Simulation summary

HSE06@PBE predicts that beta-GaS (P63/mmc) (-0.75% uniaxial strain along [1-100]) has a theoretical band gap of 2.21 eV. In the lab, unstrained GaS (beta polytype, hexagonal, P63/mmc) shows a band gap of 2.53 eV (300 K, photomodulated reflectance).